{"formula": "Hg3Zn2Se5", "sg": "Cm", "case": "+3% uniaxial strain along [100], other dimensions held", "xc": "hybrid DFT (HSE06)", "calculated band gap [eV]": 0.50}
{"formula": "CuZnGaO3", "sg": "P3m1", "case": "lattice fixed to that of CuZnAlO3", "xc": "v2-sregTM", "calculated band gap [eV]": 0.00}
{"formula": "MgTiF6", "sg": "R-3", "xc": "GW (G0W0 from PBE)", "calculated band gap [eV]": 8.85}
{"formula": "Ba5Bi4", "sg": "Cmce", "case": "at 2 GPa", "xc": "hybrid DFT (HSE06)", "calculated band gap [eV]": 0.43}
{"formula": "Ag2Li2TiS4", "sg": "I-42m", "case": "-2% uniaxial strain along [001]", "xc": "PBE0", "calculated band gap [eV]": 3.59}
{"formula": "Sc5AsO4", "sg": "Immm", "xc": "DFT (LDA)", "calculated band gap [eV]": 0.00}
{"formula": "Hf3Mn2Ag", "sg": "P4/mmm", "xc": "rev-vdW-DF2", "calculated band gap [eV]": 0.00}
{"formula": "PNO2F6", "sg": "C2/m", "case": "biaxially strained by -2% in the (001) plane", "xc": "rev-vdW-DF2", "calculated band gap [eV]": 3.29}
{"formula": "Ga2AlNAs2", "sg": "P-3m1", "xc": "hybrid DFT (HSE06)", "calculated band gap [eV]": 0.00}
{"formula": "W3MoS8", "sg": "Imm2", "case": "under 4 GPa pressure", "xc": "DFT (LDA)", "calculated band gap [eV]": 0.50, "experimental value": "Mo0.25W0.75S2 (alloy, P63/mmc): optical gap 1.9 eV (1 layer, reflectance contrast at room temperature)"}
{"formula": "TaNi6Ga", "sg": "P4/mmm", "xc": "DFT (LDA)", "calculated band gap [eV]": 0.00}
{"formula": "Na3LiS4", "sg": "Amm2", "xc": "hybrid DFT (HSE06)", "calculated band gap [eV]": 2.96}
{"formula": "Zr3Pd2Ni2Bi2As2", "sg": "Pm", "xc": "hybrid DFT (HSE06)", "calculated band gap [eV]": 0.00}
{"formula": "CoPt3Ni2Si3", "sg": "Imm2", "case": "uniaxial strain ∥ [001]: +1%", "xc": "HISS", "calculated band gap [eV]": 0.00}
{"formula": "Hg2ZnSeTe2", "sg": "P3m1", "xc": "DFT (r2SCAN)", "calculated band gap [eV]": 0.00}
{"formula": "MgCrF5", "sg": "C2/c", "case": "spins 90° spiral", "xc": "DFT (LDA)", "calculated band gap [eV]": 1.30}